Computed values

KNa2TlBrCl3 (space group Pm) (+3% isotropic strain within the (001) plane) was studied in PBEsol, where its wavenumber of the lowest-lying optical phonon at the Brillouin zone centre (negative if imaginary) equals 45.56 cm-1.
tetragonal BaO2 (+4.5% shear deformation between [001] and [110]) was studied in PBEsol, where its wavenumber of the lowest-lying optical phonon at the Brillouin zone centre (negative if imaginary) equals 162.4 cm-1, its orientationally averaged electronic relative permittivity ε_r,∞ equals 3.685 and its direction-averaged n(0) equals 1.920. As measured, unstrained BaO2 (I4/mmm) has a refractive index of 1.85 (at 589 nm, greatest principal value).
Within r2SCAN, zinc-blende CdTe (space group F-43m) (+1% isotropic strain within the (110) plane) is found to have a wavenumber of the lowest-lying optical phonon at the Brillouin zone centre (negative if imaginary) of 132.4 cm-1, a κ_l,avg (300 K) of 6.232 W/m·K and an average κ_L at 300 K (isotopically pure) of 6.353 W/m·K. As measured, unstrained CdTe (F-43m) has a thermal conductivity of 5.714 W/(m K) (295 K, photopyroelectric).
ZrSn2S3Se3 (space group P3m1) (uniaxial strain ∥ [11-20]: +0.75%) was studied in HSE06+D3(BJ), where its wavenumber of the lowest-lying optical phonon at the Brillouin zone centre (negative if imaginary) equals 26.05 cm-1.
Ca2AgAu (space group Amm2) was studied in PBEsol, where its wavenumber of the lowest-lying optical phonon at the Brillouin zone centre (negative if imaginary) equals 70.94 cm-1, its electron-phonon mass enhancement parameter λ equals 0.273 and its conduction-electron mean free path at 300 K equals 11.97 nm.
Within HSE12, Ti2CSi (space group P63/mmc) is found to have a wavenumber of the lowest-lying optical phonon at the Brillouin zone centre (negative if imaginary) of 125.7 cm-1.
RhGeO4 (space group Cmmm) (uniaxial strain ∥ [010]: +2%) was studied in HSE06, where its wavenumber of the lowest-lying optical phonon at the Brillouin zone centre (negative if imaginary) equals 158.3 cm-1.
TaCoNiCu (space group Pmmm) was studied in HSE12 (remark: doubtful: a missing or small moment may come from starting with too little spin, or none), where its wavenumber of the lowest-lying optical phonon at the Brillouin zone centre (negative if imaginary) equals 124.5 cm-1.
cadmoselite (CdSe) was studied in PBEsol, where its wavenumber of the lowest-lying optical phonon at the Brillouin zone centre (negative if imaginary) equals 29.84 cm-1, its κ_l,avg (300 K) equals 7.568 W/m·K, its phonon thermal conductivity κ_ph in the plane normal to c at 300 K equals 7.305 W/m·K, its κ_ph ∥ c at 300 K equals 8.094 W/m·K and its average κ_L at 300 K (isotopically pure) equals 7.770 W/m·K. Experimentally, CdSe (P63mc) has a thermal conductivity of 0.09 W/(cm K), or 9 W/(m K) (wurtzite, 300 K), a thermal conductivity of 6.2 W/(m K) (hexagonal, point group 6mm, single crystal, in the basal plane, 293 K) and a thermal conductivity of 6.9 W/(m K) (hexagonal, point group 6mm, single crystal, along c, 293 K).
HfSnPt2Se8 (space group P2/m) (uniaxial strain ∥ [100]: -2.4%) was studied in MACE-MPA-0+D3(BJ) (machine-learned potential), where its wavenumber of the lowest-lying optical phonon at the Brillouin zone centre (negative if imaginary) equals -56.62 cm-1.
Within LDA, RuLiZn2 (space group P4/mmm) is found to have a wavenumber of the lowest-lying optical phonon at the Brillouin zone centre (negative if imaginary) of 121.5 cm-1.
VSi2 (space group Fddd) was studied in PBEsol, where its wavenumber of the lowest-lying optical phonon at the Brillouin zone centre (negative if imaginary) equals 201.6 cm-1.
Within HSE06, Ta2Ti2GeSi (space group P4mm) is found to have a wavenumber of the lowest-lying optical phonon at the Brillouin zone centre (negative if imaginary) of 67.56 cm-1.
HfPtCuZn (space group F-43m) was studied in PET-OMAD-S (machine-learned potential), where its wavenumber of the lowest-lying optical phonon at the Brillouin zone centre (negative if imaginary) equals 96.30 cm-1.
Within PET-OMat-S (machine-learned potential), Ba4AuZn (space group P4/mmm) (at the lattice parameters of Ba4CuZn) is found to have a wavenumber of the lowest-lying optical phonon at the Brillouin zone centre (negative if imaginary) of 18.76 cm-1.
NaLuO2 (space group P63/mmc) (uniaxial strain ∥ [1-100]: -1%) was studied in PBEsol, where its wavenumber of the lowest-lying optical phonon at the Brillouin zone centre (negative if imaginary) equals 32.74 cm-1, its orientationally averaged electronic relative permittivity ε_r,∞ equals 3.731 and its direction-averaged n(0) equals 1.932.